DFT results

HgSn3Pb2S6 (P1) by SCAN+rVV10 → theoretical largest gap near EF 0.250 eV, theoretical occupied-unoccupied gap 0.250 eV
CuSiO3 (Pmma) by r2SCANh (remark: not the ground state; doubtful) → theoretical largest gap near EF 2.905 eV [experimental value: CuSiO3 (dehydrated dioptase, R-3): band gap 3.52 eV (powder, 300 K, UV-VIS reflectance)]